DFT results

## BiSbO$_{4}$ [Cmmm]
DFT-PBEsol results
remark: without LO-TO splitting
highest phonon wavenumber at q = 0 (without LO–TO splitting): 688 cm-1
experiment: BiSbO4 (C2/c): highest zone-centre phonon 783 cm⁻¹ (powder, Raman)

## CuPt-ordered In$_{0.5}$Ga$_{0.5}$Sb, -2.4% biaxial strain parallel to (0001), zero out-of-plane strain
PET-MAD-S 1.6 (machine-learned potential) results
remark: without LO-TO splitting
highest phonon wavenumber at q = 0 (without LO–TO splitting): 215 cm-1

## Co$_{2}$OS [P$\bar{6}$m2], under 10 GPa
DFT-r2SCAN results
remark: without LO-TO splitting
highest phonon wavenumber at q = 0 (without LO–TO splitting): 446 cm-1

## HfNb2CN2 [I4mm]
MACE-MPA-0 (machine-learned potential) results
remark: without LO-TO splitting
highest phonon wavenumber at q = 0 (without LO–TO splitting): 573 cm-1

## B20 FeSi, +2% biaxial strain parallel to (111), zero out-of-plane strain
PET-MAD-S 1.6 (machine-learned potential) results
remark: without LO-TO splitting
highest phonon wavenumber at q = 0 (without LO–TO splitting): 448 cm-1
experiment: unstrained FeSi (cubic B20, P213): highest zone-centre phonon 454 cm⁻¹ (single crystal, 4 K, far-infrared reflectivity)

## WS$_{2}$, two-dimensional (2D) nanosheet
DFT-PBEsol results
remark: without LO-TO splitting
highest phonon wavenumber at q = 0 (without LO–TO splitting): 438 cm-1

## ScAl$_{3}$O$_{6}$ [R3], uniaxial strain ∥ [0001]: +3.6%
DFT-PBEsol results
remark: without LO-TO splitting
highest phonon wavenumber at q = 0 (without LO–TO splitting): 687 cm-1

## IrSi [Pm$\bar{3}$m], in the CoSi lattice
MACE-MPA-0 (machine-learned potential) results
remark: without LO-TO splitting
highest phonon wavenumber at q = 0 (without LO–TO splitting): 348 cm-1